DFT results

monoclinic BiTaO₄ (space group Cm)
functional: r²SCAN
modulus of elasticity in shear: 39.9 GPa
elastic modulus (E): 106 GPa
Poisson ratio: 0.32
crystal density: 8.23 g cm⁻³
bulk modulus under hydrostatic loading: 96.2 GPa
universal anisotropic index: 1.5
experimental value: BiTaO4 (phase not stated): density = 9.149 g/cm³ (from XRD lattice parameters)

monoclinic La₆SnS₅ (space group C2/m)
functional: r2SCAN+rVV10
modulus of elasticity in shear: 41.8 GPa
elastic modulus (E): 106 GPa
Poisson ratio: 0.27
crystal density: 5.71 g cm⁻³
bulk modulus under hydrostatic loading: 77.1 GPa
universal anisotropic index: 1.8

tetragonal WMnNi₂ (space group I4/mmm)
functional: r²SCAN
modulus of elasticity in shear: 105 GPa
elastic modulus (E): 272 GPa
Poisson ratio: 0.29
crystal density: 12.2 g cm⁻³
bulk modulus under hydrostatic loading: 219 GPa
universal anisotropic index: 1.6

monoclinic Cr₂TiS₄ (space group C2/m)
functional: r²SCAN
modulus of elasticity in shear: 54.6 GPa
elastic modulus (E): 134 GPa
Poisson ratio: 0.23
crystal density: 3.79 g cm⁻³
bulk modulus under hydrostatic loading: 81.9 GPa
universal anisotropic index: 0.15

monoclinic Ba₂GeO₂S₂ (space group P2₁/m)
functional: r²SCAN
modulus of elasticity in shear: 22.4 GPa
elastic modulus (E): 57.6 GPa
Poisson ratio: 0.28
crystal density: 4.66 g cm⁻³
bulk modulus under hydrostatic loading: 44.0 GPa
universal anisotropic index: 0.40

trigonal Sc₂Rh₃Ga (space group P3̄m1)
functional: r²SCAN
modulus of elasticity in shear: 75.7 GPa
elastic modulus (E): 197 GPa
Poisson ratio: 0.30
crystal density: 8.44 g cm⁻³
bulk modulus under hydrostatic loading: 169 GPa
universal anisotropic index: 0.03

Ir2Cu3Zn4 (space group C2/m)
functional: r²SCAN
modulus of elasticity in shear: 43.8 GPa
elastic modulus (E): 121 GPa
Poisson ratio: 0.38
crystal density: 11.9 g cm⁻³
bulk modulus under hydrostatic loading: 174 GPa
universal anisotropic index: 7.0

orthorhombic V₄Si₂N (space group Pbam)
functional: r²SCAN
modulus of elasticity in shear: 134 GPa
elastic modulus (E): 332 GPa
Poisson ratio: 0.24
crystal density: 5.42 g cm⁻³
bulk modulus under hydrostatic loading: 209 GPa
universal anisotropic index: 0.22

orthorhombic Ta₆WMo₅ (space group Immm)
functional: r²SCAN
modulus of elasticity in shear: 78.4 GPa
elastic modulus (E): 212 GPa
Poisson ratio: 0.35
crystal density: 14.6 g cm⁻³
bulk modulus under hydrostatic loading: 244 GPa
universal anisotropic index: 0.40

ScPd3Zn2 (space group Cmmm)
functional: r²SCAN
modulus of elasticity in shear: 49.6 GPa
elastic modulus (E): 133 GPa
Poisson ratio: 0.35
crystal density: 9.11 g cm⁻³
bulk modulus under hydrostatic loading: 144 GPa
universal anisotropic index: 0.69

tetragonal Hf₂RhIn (space group P4/mmm)
functional: r²SCAN
modulus of elasticity in shear: 54.2 GPa
elastic modulus (E): 143 GPa
Poisson ratio: 0.32
crystal density: 12.3 g cm⁻³
bulk modulus under hydrostatic loading: 130 GPa
universal anisotropic index: 0.04

triclinic Fe₅Nb(PO₄)₆ (space group P1)
functional: r2SCAN+U
modulus of elasticity in shear: 49.2 GPa
elastic modulus (E): 132 GPa
Poisson ratio: 0.34
crystal density: 3.52 g cm⁻³
bulk modulus under hydrostatic loading: 134 GPa
universal anisotropic index: 0.45

monoclinic Sb₂Se₃ (space group P2₁/m)
functional: r2SCAN+rVV10
modulus of elasticity in shear: 12.6 GPa
elastic modulus (E): 32.8 GPa
Poisson ratio: 0.30
crystal density: 5.65 g cm⁻³
bulk modulus under hydrostatic loading: 24.2 GPa
universal anisotropic index: 6.0
experimental value: Sb2Se3 (Pnma): bulk modulus = 30 GPa (powder, pressure-volume equation of state); Sb2Se3 (orthorhombic, Pnma): density = 5.81 g/cm³ (298 K)

GaSiSe (space group R-3m)
functional: r2SCAN+rVV10
modulus of elasticity in shear: 25.8 GPa
elastic modulus (E): 63.8 GPa
Poisson ratio: 0.24
crystal density: 4.22 g cm⁻³
bulk modulus under hydrostatic loading: 34.9 GPa
universal anisotropic index: 2.4

orthorhombic V₃O₅F (space group Pmn2₁)
functional: r2SCAN+U
modulus of elasticity in shear: 92.7 GPa
elastic modulus (E): 239 GPa
Poisson ratio: 0.29
crystal density: 4.53 g cm⁻³
bulk modulus under hydrostatic loading: 185 GPa
universal anisotropic index: 0.67

orthorhombic Ca₂LaZn₄ (space group Immm)
functional: r²SCAN
modulus of elasticity in shear: 18.3 GPa
elastic modulus (E): 47.8 GPa
Poisson ratio: 0.30
crystal density: 4.59 g cm⁻³
bulk modulus under hydrostatic loading: 38.8 GPa
universal anisotropic index: 0.94